## niobium(IV) selenide in P63/mmc, isolated sheet, 2 monolayers
PBE+D3(BJ) results
work function: 5.55 eV
expt.: NbSe2 (P63/mmc): work function = 5.9 eV